First-principles data

Compound & Symmetry & Case & Theory & Remark & Result & lab value \\
\hline
27H-SiC & P3m1 & +0.5% biaxial strain in the (0001) plane & DFT-HSE06 & - & theoretical band gap 2.86 eV & unstrained SiC (3C): band gap 2.3 eV (indirect; same value listed for 0 K and room temperature) \\
Nb2MnRu3 & P4/mmm & - & mBEEF & not the ground state & magnetization M 0.73 μB/atom & - \\
2H-BaNiO3 & P63/mmc & +2% biaxial strain in the (0001) plane & MN15-L & doubtful & electron effective mass 1.51 m_0 & - \\
TiNiCl6 & P-31m & - & r2SCAN+rVV10 & - & largest local magnetic moment (spin contribution) 1.519 μ_B & - \\
Au$_4$Pd$_3$Hf$_2$ & C2/m & - & DFT-HSE06 & - & theoretical band gap 0.00 eV & - \\
Ga$_3$Al$_3$Rh$_4$Ir$_2$ & Pmmm & +1.6% uniaxial strain along [100] & HSE12 & - & volume 13.4 Å³/atom & - \\
Si$_5$C$_2$Sn$_3$ & Cm & -1% uniaxial strain along [010] & DFT-r2SCAN & - & near-Fermi-level density of states (DOS, window half-width ≈ 0.2 eV) 0.166 states/eV per atom; stress along the uniaxial loading direction (positive for tension) -1.336 GPa & - \\
NbW$_2$ZrC$_4$ & C2/m & +2.4% biaxial strain in the (001) plane, other dimensions held & DFT-r2SCAN & - & average nearest-neighbor distance 2.202 angstrom; distance from niobium to the closest atom in its first coordination shell 2.267 angstrom; first-shell Nb bond distance (max.) 2.304 angstrom & - \\
PbInPd$_4$Mn$_2$ & R-3m & - & PBEsol+DMFT & - & largest long-lived d-shell local moment in the paramagnetic state 4.020 μ_B; highest instantaneous on-site magnetic moment of the d electrons 4.095 μ_B & - \\
Cr$_2$FeNaO$_8$ & C2/m & - & DFT-r2SCAN & - & magnetization M 0.42 μB/atom & - \\
GaNbZr & I4/mmm & +3% uniaxial strain along [110] & WC & - & theoretical band gap 0.00 eV & - \\
AuAgCl$_4$ & C2/m & - & r2SCAN+D3(BJ) & - & volume 25.5 Å³/atom & AuAgCl4 (C2/c): volume 24.88 Å³/atom (diffraction) \\
Pt$_3$Mn$_2$Fe & P3m1 & - & DFT-PBEsol & not the ground state & near-Fermi-level density of states (DOS, window half-width ≈ 0.2 eV) 1.058 states/eV per atom; spin polarization ratio near the Fermi energy 11.97 %; largest local magnetic moment (spin contribution) 3.524 μ_B & - \\
CO$_2$ & P4$_2$/mnm & at 4 GPa & DFT (LDA) & doubtful & directionally averaged hole effective mass (harmonic mean) 1.975 m_0 & - \\
V$_2$NbC & Cmcm & - & DFT-r2SCAN & doubtful: two programs disagree under PBEsol & 589 nm reflectivity 53.56 %; imaginary refractive index (589 nm) 3.076 & - \\
MgZn4STe4 & I-4m2 & +4.5% uniaxial strain along [110], other dimensions held & DFT-HSE06 & - & theoretical minimum direct energy gap 2.015 eV; E(ε) − E(0) 11.19 meV atom⁻¹; stress along the uniaxial loading direction (positive for tension) 2.945 GPa & - \\